DFT results

According to r²SCAN+D4, BS [Fmm2] has a theoretical minimum direct energy gap of 3.462 eV.
When In0.25Ga0.75N (alloy, wurtzite, P63mc) is measured, the band gap is 2.71 eV (film, spectroscopic ellipsometry). According to HSE06, InGa3N4 [Pmm2] (at 8 GPa) has a theoretical minimum direct energy gap of 2.284 eV.
Experimentally, unstrained Cu2HgGeS4 (high-temperature orthorhombic, Pmn21) has a band gap of 1.6 eV. According to GAM, stannite Cu₂HgGeS₄ [I4̄2m, tetragonal] (+1% biaxial strain in the (110) plane) has a theoretical minimum direct energy gap of 0.257 eV.
According to HSE06+D3, tetragonal NOBrF₄ [I4cm, tetragonal] (at 3 GPa) has a theoretical minimum direct energy gap of 3.276 eV.
According to LDA (VWN), hexagonal ordered Ge₀.₅Si₀.₅C [P6̄m2, hexagonal] (-0.5% uniaxial strain along [11-20]) has a theoretical minimum direct energy gap of 1.658 eV.
At the HSE06 level, tetragonal Sn₄PbTe₅ [I4, tetragonal] (remark: doubtful: the cell's symmetry or starting geometry may have kept it from a lower structure) shows a theoretical minimum direct energy gap of 0.393 eV.
At the PBEsol+SOC level, rhombohedral KLi₂As [R3m, rhombohedral] (on the lattice of KLi2P) (remark: doubtful: the gap is so narrow that the bands may be crossed or inverted) shows a theoretical minimum direct energy gap of 0.121 eV.
According to r²SCAN0, orthorhombic ordered Cd₀.₈Zn₀.₂S₀.₆Se₀.₄ [Imm2, orthorhombic] has a theoretical minimum direct energy gap of 2.670 eV.
According to DSH, tetragonal BaO₂ [I4/mmm, tetragonal] (+3% shear strain between [001] and [110]) (remark: doubtful: differences from other cells or methods may come from unequal k-meshes, smearings or other settings) has a theoretical minimum direct energy gap of 5.463 eV.
At the WC level, rhombohedral SrPbSSe [R3m, rhombohedral] shows a theoretical minimum direct energy gap of 1.497 eV.
According to WC, triclinic ZnCd₅S₄Te₂ [P1, triclinic] has a theoretical minimum direct energy gap of 0.374 eV.
At the PBEsol+D3(BJ) level, rhombohedral Cu₂SnCl₆ [R3, rhombohedral] (+3% biaxial strain in the (0001) plane, other dimensions held) shows a theoretical minimum direct energy gap of 0.681 eV.
According to PBEsol, cubic Cs₂KAlH₆ [Fm3̄m, cubic] has a theoretical minimum direct energy gap of 3.249 eV.
Measurements on In0.5Ga0.5N (alloy, wurtzite, P63mc) find a band gap of 1.75 eV (film, 295 K, optical absorption). According to r²SCAN0, tetragonal ordered In₀.₅Ga₀.₅N [I4̄2d, tetragonal] (-1% biaxial strain in the (001) plane) has a theoretical minimum direct energy gap of 2.441 eV.
According to GW (G0W0 from HSE06), rhombohedral NaLaIn₂Cl₆ [R3, rhombohedral] has a theoretical minimum direct energy gap of 6.065 eV.
In the lab, unstrained SiO2 (P42/mnm) shows an optical gap of 8.75 eV (single crystal, 290 K, optical absorption threshold). At the HSE06 level, orthorhombic SiO₂ [Ibam, orthorhombic] (-1.2% biaxial strain in the (010) plane) shows a theoretical minimum direct energy gap of 7.818 eV.
In experiments on Ta2O5 (Amm2), the band gap is 4.0 eV (powder, diffuse reflectance). According to rMGGAC, Ta2O5 [Cmmm] has a theoretical minimum direct energy gap of 3.398 eV.
At the HSE06 level, monoclinic Y₂InCu₃O₆ [C2/m, monoclinic] (at 4 GPa) shows a theoretical minimum direct energy gap of 3.340 eV.
According to HSE06, rhombohedral ScAl₂CNO [R3̄m, rhombohedral] has a theoretical minimum direct energy gap of 1.973 eV.
According to HSE06, CaGa2SiN4 [I-42m] (at 6 GPa) has a theoretical minimum direct energy gap of 3.579 eV.
At the rev-vdW-DF2 level, SrSeS [Cmcm] (on the lattice of BaSeS) shows a theoretical minimum direct energy gap of 0.836 eV.
At the HSE06 level, AlBAs2 [P-4m2] (-0.75% biaxial strain in the (001) plane) shows a theoretical minimum direct energy gap of 1.213 eV, a strain energy per atom of 1.207 meV per atom and a mean in-plane stress (negative in compression) of -1.453 GPa.
According to PBEsol, KB2AsO6 [R-3] has a theoretical minimum direct energy gap of 3.974 eV.
When HfO2 (monoclinic, P21/c) is measured, the smallest direct gap is 5.61 eV (powder, 300 K, diffuse reflectance). At the RS-DDH level, orthorhombic HfO₂ [Pmn2₁, orthorhombic] shows a theoretical minimum direct energy gap of 6.252 eV.
According to WC, tetragonal Ga₃PAs₂ [I4̄m2, tetragonal] (-1.2% biaxial strain in the (001) plane) has a theoretical minimum direct energy gap of 0.775 eV.
According to AM05, rhombohedral ordered Ge₀.₃Si₀.₇ [R3m, rhombohedral] (-0.75% biaxial strain in the (0001) plane) has a theoretical minimum direct energy gap of 1.191 eV.
When unstrained Cu2ZnSiS4 (wurtz-stannite, Pmn21) is measured, the smallest direct gap is 3.32 eV (300 K). According to PBEsol, orthorhombic Cu₂ZnSiS₄ [Pmn2₁, orthorhombic] (+1.5% uniaxial strain along [001]) has a theoretical minimum direct energy gap of 1.315 eV.
According to PBE0-1/3+SOC, trigonal CsScS₂O₈ [P3̄m1, trigonal] has a theoretical minimum direct energy gap of 7.974 eV.
At the GW (G0W0 from r²SCAN) level, triclinic BaAg₂GeSSe₃ [P1, triclinic] shows a theoretical minimum direct energy gap of 1.587 eV.
At the r²SCAN level, YSeF [P4/nmm] shows a theoretical minimum direct energy gap of 1.475 eV.
At the PBEsol level, rhombohedral ordered Cd₀.₆Mg₀.₄S₀.₈Se₀.₂ [R3m, rhombohedral] shows a theoretical minimum direct energy gap of 1.068 eV.
At the HSE06 level, hexagonal TiSi₂C₃ [P6₃mc, hexagonal] shows a theoretical minimum direct energy gap of 2.331 eV.